Simulation summary

compound & space group & system & functional & remark & result & experiment \\
\hline
Bi$_3$SbS$_4$Br$_4$ & P1 & +1.2% biaxial strain in the (100) plane & r2SCAN+D3(BJ) & - & a 6.306 Å; b lattice parameter 7.405 Å; cell length c 8.076 Å; density 5.860 g/cm3; average nearest-neighbor distance 2.707 Å; shortest Sb–neighbor distance in the first coordination shell 2.473 Å & - \\
Hf$_2$Al & Amm2 & - & r²SCAN & - & a 4.735 Å; b lattice parameter 9.421 Å; cell length c 5.440 Å; density 10.51 g/cm3; average nearest-neighbor distance 2.955 Å; average distance between Hf and its 12 nearest neighbours 3.086 Å & Hf2Al (I4/mcm): density 10.283 g/cm³ (X-ray) \\
RbCl$_2$F & P4/mmm & - & HSE & - & a 3.992 Å; cell length c 7.008 Å; density 2.608 g/cm3; average nearest-neighbor distance 2.342 Å; shortest Cl–neighbor distance in the first coordination shell 2.028 Å; distance from Cl to its farthest first-shell neighbor 2.028 Å & - \\
Ag$_3$As$_{11}$ & Cm & +1% biaxial strain in the (001) plane & HSE & - & a 14.35 Å; b lattice parameter 8.243 Å; cell length c 7.031 Å; density 5.321 g/cm3; average nearest-neighbor distance 2.474 Å; shortest Ag–neighbor distance in the first coordination shell 2.622 Å & - \\
NaBO$_2$ (sodium metaborate) & Cc & - & r²SCAN & doubtful: two programs disagree under PBEsol & a 3.964 Å & - \\
RbNbSe$_3$ & Cmc2$_1$ & +1% biaxial strain in the (001) plane & r²SCAN & - & a 7.554 Å; b lattice parameter 12.94 Å; cell length c 6.180 Å; density 4.564 g/cm3; average nearest-neighbor distance 2.693 Å; shortest Se–neighbor distance in the first coordination shell 2.412 Å & - \\
CuSn$_4$ & Ccce & +2% uniaxial strain along [010] & GGA-PBEsol & - & a 6.272 Å; b lattice parameter 12.05 Å; cell length c 6.256 Å; density 7.561 g/cm3; average nearest-neighbor distance 2.764 Å; shortest Cu–neighbor distance in the first coordination shell 2.764 Å & - \\
TaNO & C2/m & - & r²SCAN & - & a 13.06 Å; b lattice parameter 3.857 Å; cell length c 6.721 Å; density 8.685 g/cm3; average nearest-neighbor distance 1.944 Å; β (conventional cell) 107.7 deg & a = 12.931, b = 3.874, c = 6.698 Å (powder X-ray diffraction, on the paper's own axes) \\
Be$_3$ZnSeTe$_3$ & Pm & +2% biaxial strain in the (100) plane & HSE & - & a 6.886 Å; b lattice parameter 4.065 Å; cell length c 7.081 Å; density 4.943 g/cm3; average nearest-neighbor distance 2.394 Å; shortest Se–neighbor distance in the first coordination shell 2.288 Å & - \\
Ti3Mo3IrCu & R3 & - & r²SCAN & - & a 6.970 Å; cell length c 8.603 Å; density 9.460 g/cm3; average nearest-neighbor distance 2.522 Å & - \\
Mg$_6$SO$_3$Se$_2$ & P1 & at 3 GPa & r²SCAN & - & a 5.420 Å; b lattice parameter 5.507 Å; cell length c 6.818 Å; density 3.448 g/cm3; average nearest-neighbor distance 2.111 Å; distance from S to its farthest first-shell neighbor 2.491 Å & - \\
wurtzite GaP & P63mc & - & r²SCAN & - & a 3.842 Å; cell length c 6.336 Å; density 4.128 g/cm3; average nearest-neighbor distance 2.358 Å; shortest Ga–neighbor distance in the first coordination shell 2.358 Å; distance from Ga to its farthest first-shell neighbor 2.369 Å & GaP (F-43m): density 4.13 g/cm³ (theoretical density); GaP (P63mc): a = 3.842, c = 6.335 Å (nanostructure, synchrotron X-ray diffraction) \\
ordered CdS$_{0.25}$Te$_{0.75}$ & Amm2 & - & r²SCAN & - & a 4.518 Å; b lattice parameter 9.049 Å; cell length c 12.75 Å; density 5.506 g/cm3; average nearest-neighbor distance 2.696 Å & - \\
ordered Si$_{0.5}$Ge$_{0.5}$ & P4$_3$22 & - & r²SCAN & - & a 5.547 Å; cell length c 5.547 Å; density 3.920 g/cm3; average nearest-neighbor distance 2.385 Å; shortest Ge–neighbor distance in the first coordination shell 2.401 Å; distance from Ge to its farthest first-shell neighbor 2.438 Å & - \\
NaLiAg2HfS4 & P-42m & - & r²SCAN & - & a 6.047 Å; cell length c 6.109 Å; density 4.107 g/cm3; average nearest-neighbor distance 2.502 Å; shortest Hf–neighbor distance in the first coordination shell 2.395 Å; distance from Hf to its farthest first-shell neighbor 2.395 Å & - \\
HfZrIn & P4/nmm & -1.2% biaxial strain in the (110) plane & r²SCAN & - & a 4.202 Å; cell length c 7.732 Å; density 9.358 g/cm3; average nearest-neighbor distance 2.955 Å; shortest Hf–neighbor distance in the first coordination shell 2.941 Å; distance from Hf to its farthest first-shell neighbor 3.320 Å & - \\
K$_6$Hg$_3$O & C2/m & - & r²SCAN & - & a 13.20 Å; b lattice parameter 7.823 Å; cell length c 7.235 Å; density 3.813 g/cm3; average nearest-neighbor distance 2.675 Å; β (conventional cell) 96.51 deg & - \\
NiB & Cmcm & -4.5% uniaxial strain along [010] & r²SCAN & - & a 2.980 Å; b lattice parameter 6.978 Å; cell length c 2.993 Å; density 7.418 g/cm3; average nearest-neighbor distance 1.883 Å; shortest B–neighbor distance in the first coordination shell 1.767 Å & NiB (oC8, Cmcm): a = 2.93 Å (on the paper's own axes); unstrained NiB (CrB type, Cmcm): density 7.13 g/cm³ \\
MgSnSe2 & R-3m & - & GGA-PBEsol & - & a 4.049 Å; cell length c 19.98 Å; density 5.287 g/cm3; average nearest-neighbor distance 2.821 Å & - \\
Au$_2$In$_2$SnSb & R3m & - & r²SCAN & - & a 4.624 Å; cell length c 24.11 Å; density 9.641 g/cm3; average nearest-neighbor distance 2.859 Å & - \\
BaPdZn2 & R-3m & +3.6% biaxial strain in the (0001) plane & r²SCAN & - & a 4.579 Å; cell length c 16.75 Å; density 6.134 g/cm3; average nearest-neighbor distance 2.813 Å; shortest Ba–neighbor distance in the first coordination shell 3.218 Å; distance from Ba to its farthest first-shell neighbor 3.845 Å & - \\
KNa$_2$LaI$_6$ & R3 & - & r²SCAN & - & a 8.198 Å; cell length c 22.48 Å; density 3.751 g/cm3; average nearest-neighbor distance 3.216 Å & - \\
TiSTe & P$\bar{6}$m2 & at 3 GPa & r2SCAN+D3(BJ) & - & a 3.434 Å; cell length c 12.54 Å; density 5.382 g/cm3; average nearest-neighbor distance 2.593 Å; shortest S–neighbor distance in the first coordination shell 2.460 Å; distance from S to its farthest first-shell neighbor 2.460 Å & - \\
Sc$_3$NiGa$_3$Si$_2$ & P$\bar{6}$2m & - & r²SCAN & - & a 6.539 Å; cell length c 3.937 Å; density 5.227 g/cm3; average nearest-neighbor distance 2.573 Å & - \\
rock salt vanadium carbide & - & - & r²SCAN & - & a 4.145 Å; density 5.873 g/cm3; average nearest-neighbor distance 2.072 Å; average distance between V and its 6 nearest neighbours 2.072 Å & a = 4.16 Å, density 5.8 g/cm³ (given as specific gravity) \\
ordered InP$_{0.6}$As$_{0.2}$Sb$_{0.2}$ & Cm & - & r²SCAN & - & a 14.23 Å; b lattice parameter 4.295 Å; cell length c 10.53 Å; density 5.125 g/cm3; average nearest-neighbor distance 2.596 Å; β (conventional cell) 119.5 deg & - \\
CoMn & Pm$\bar{3}$m & - & r²SCAN & - & a 2.841 Å; density 8.246 g/cm3; average nearest-neighbor distance 2.460 Å; average distance between Mn and its 8 nearest neighbours 2.460 Å & - \\
CaAgCuSi$_2$ & I$\bar{4}$m2 & at 1.5 GPa & r²SCAN & - & a 4.122 Å; cell length c 10.19 Å; density 5.136 g/cm3; average nearest-neighbor distance 2.543 Å; shortest Ca–neighbor distance in the first coordination shell 3.134 Å; distance from Ca to its farthest first-shell neighbor 3.276 Å & - \\
SrS2 & I4/mcm & - & r²SCAN & - & a 6.128 Å; cell length c 7.683 Å; density 3.493 g/cm3; average nearest-neighbor distance 2.437 Å; shortest Sr–neighbor distance in the first coordination shell 3.103 Å; distance from Sr to its farthest first-shell neighbor 3.103 Å & a = 6.095, c = 7.616 Å (cell quoted from ICSD entry 642) \\
Mo2CoB2 & Immm & -0.5% biaxial strain in the (001) plane & r²SCAN & - & a 3.139 Å; b lattice parameter 4.515 Å; cell length c 7.101 Å; density 8.990 g/cm3; average nearest-neighbor distance 2.080 Å; shortest B–neighbor distance in the first coordination shell 1.857 Å & Mo2CoB2 (Immm): a = 3.166, b = 4.568, c = 7.091 Å (powder XRD, on the paper's own axes) \\
Cu2ZnSiS4 & Pc & +0.75% biaxial strain in the (001) plane & r²SCAN & - & a 6.158 Å; b lattice parameter 6.417 Å; cell length c 9.568 Å; density 4.002 g/cm3; average nearest-neighbor distance 2.208 Å; shortest Si–neighbor distance in the first coordination shell 2.149 Å & Cu2ZnSiS4 (Pc): a = 6.134 Å (synchrotron powder X-ray diffraction, on the paper's own axes); unstrained Cu2ZnSiS4 (β, orthorhombic): density 3.981 g/cm³ (180 K, X-ray density) \\
GeAsSe & Pnna & - & r2SCAN+D3(BJ) & - & a 5.082 Å; b lattice parameter 10.18 Å; cell length c 11.91 Å; density 4.883 g/cm3; average nearest-neighbor distance 2.391 Å; shortest As–neighbor distance in the first coordination shell 2.452 Å & a = 5.062, b = 10.117, c = 11.687 Å (diffraction, on the paper's own axes), density 5.03 g/cm³ (X-ray density, X-ray diffraction) \\